Calculated properties

When tetragonal ScZrRuCo [P4mm, #99] (-1.2% biaxial strain in the (100) plane) is calculated with DFT-PBEsol, the lowest optical phonon at the zone centre (negative if imaginary) is 120.1 cm⁻¹.
We ran HSE06+BSE on tetragonal SrO [P4/nmm, #129] and found that its refractive index at 589 nm with excitons is 2.086. When SrO (Fm-3m) is measured, the refractive index is 1.87 (average index).
When rhombohedral ThOHI [R3̄m, #166] is calculated with r2SCAN+D3(BJ), the lattice constant a is 3.992 Å, the lattice constant c is 34.50 Å, the density is 7.865 g/cm³ and the mean distance to the nearest neighbour is 2.534 Å.
When Cd2SiO4 [Fddd] is calculated with DFT-PBEsol (remark: without LO-TO splitting), the highest zone-center phonon is 911 cm⁻¹.
We ran DFT-r2SCAN on RbVOBrCl3 [P1] (remark: doubtful) and found that its electron effective mass is 3.13 electron masses.
We ran r2SCAN-L on tetragonal Zr₂TiAu [P4/mmm, #123] (+0.8% biaxial strain in the (100) plane) (remark: doubtful) and found that its mean Fermi velocity is 2.403 10⁵ m/s.
When monoclinic BeSnPAs [Cc, #9] is calculated with DFT-HSE06, the mean distance from Be to its 4 nearest neighbours is 2.232 Å.
We ran DFT-PBEsol on orthorhombic Sr₂Ta₂O₇ [Cmcm, #63] and found that its mean electronic relative permittivity is 4.517 and its long-wavelength refractive index (mean over directions) is 2.125.
When SnGe3RuP4 [P1] is calculated with DFT-PBEsol, the formation energy is -0.21 eV per atom.
We ran DFT-PBEsol on cubic TaTiWMo [F4̄3m, #216] and found that its density of states within about 0.2 eV of the Fermi level is 1.164 states/eV per atom, its mean Fermi velocity is 5.238 10⁵ m/s, its shear modulus (Hill average) is 59.93 GPa, its Young's modulus (Hill average) is 165.1 GPa, its elastic constant C11 is 315.9 GPa and its elastic constant C12 is 178.5 GPa.
We ran DFT-r2SCAN on Hg2Zn4Se3Te3 [P3m1] and found that its formation energy is -0.50 eV per atom.
When orthorhombic La₂YSc [Pmmm, #47] is calculated with DFT-PBEsol (remark: doubtful: it relaxed to a cell whose proportions differ from the given one's by over 8%), the phonon-limited resistivity at 300 K is 42.6 μΩ cm.
We ran DFT-PBEsol on rhombohedral ScCd₃AlO₆ [R3m, #160] and found that its elastic constant C13 is 111.4 GPa, its elastic constant C33 is 261.9 GPa, its elastic constant C44 is 15.61 GPa, its Poisson's ratio (Hill average) is 0.404, its longitudinal speed of sound in a polycrystal is 5.500 km/s and its transverse speed of sound in a polycrystal is 2.209 km/s.
When BiInS3 [R-3] is calculated with r2SCAN+D3(BJ), the electron effective mass is 0.29 electron masses.
We ran PET-OMat-S (machine-learned potential) on MoPt3 [Pmmn] (-0.8% biaxial strain in the (100) plane) and found that its volume is 15.3 Å³ per atom.
We ran DFT-PBEsol on rhombohedral Hg₂Cd₃S₄Se [R3m, #160] (+3% biaxial strain in the (0001) plane) and found that its energy relative to the unstrained cell is 12.94 meV/atom and its mean in-plane stress, positive in tension is 2.662 GPa.
We ran DFT-PBEsol on hexagonal CsPbCO₃F [P6̄m2, #187] and found that its volume is 17.7 Å³ per atom. When CsPbCO3F (P-6m2) is measured, the volume is 18.35 Å³/atom (293 K, diffraction).
When orthorhombic MgRuGa [Pmmm, #47] is calculated with DFT-HSE06, the bulk modulus is 110 GPa.
When orthorhombic ordered Cs₀.₅Rb₀.₅S [Pmc2₁, #26] is calculated with DFT-r2SCAN, the electron effective mass is 1.36 electron masses.
When orthorhombic BeMg₄Se₃Te₂ [Imm2, #44] is calculated with DFT-PBEsol, the elastic Debye temperature is 230.8 K.
When tetragonal V₂Ir₃Sn [P4/mmm, #123] is calculated with DFT-r2SCAN (remark: without LO-TO splitting), the highest zone-center phonon is 309 cm⁻¹.
When tetragonal YCuMnGe₂ [I4̄m2, #119] (-1.5% uniaxial strain along [110]) is calculated with DFT-PBEsol, the volume is 16.5 Å³ per atom.
When rhombohedral Sr₂LaTaSe₆ [R3̄, #148] is calculated with DFT-HSE06, the computed smallest direct gap is 1.468 eV.
We ran DFT-PBEsol on orthorhombic ordered HgS₀.₄Se₀.₆ [Imm2, #44] (remark: without LO-TO splitting) and found that its highest zone-center phonon is 264 cm⁻¹.
We ran DFT (LDA) on WNi3 [Pm-3n] and found that its formation energy is -0.10 eV per atom.
We ran DFT-r2SCAN on monoclinic Cs₂NaInCl₄ [P2/m, #10] (remark: without LO-TO splitting) and found that its highest zone-center phonon is 161 cm⁻¹.
We ran DFT-PBEsol on monoclinic ScGa₃Se₄Te₂ [C2, #5] and found that its density of states within about 0.4 eV of the Fermi level is 0.372 states/eV per atom and its highest zone-centre vibration of the computed cell is 240.8 cm⁻¹.
When monoclinic Mg₃PBrI₂ [Pm, #6] is calculated with r2SCAN+SOC, the volume is 33.1 Å³ per atom.
When monoclinic ordered Sn₀.₁Ge₀.₁Si₀.₈ [Cm, #8] is calculated with DFT-PBEsol, the bulk modulus is 84 GPa.
We ran PET-OMAD-S+D3(BJ) (machine-learned potential) on trigonal Mo₃S₃Se₂Te [P3m1, #156] (+1.6% uniaxial strain along [1-100], other dimensions held) and found that its lowest optical phonon at the zone centre (negative if imaginary) is 27.77 cm⁻¹.
When tetragonal FeCd₂Ag [P4/mmm, #123] (+3% biaxial strain in the (001) plane) is calculated with HSE12s (remark: doubtful), the lowest optical phonon at the zone centre (negative if imaginary) is 74.08 cm⁻¹.
When monoclinic Ge₄S₂SeTe [Cm, #8] is calculated with DFT-PBEsol, the computed smallest direct gap is 0.191 eV.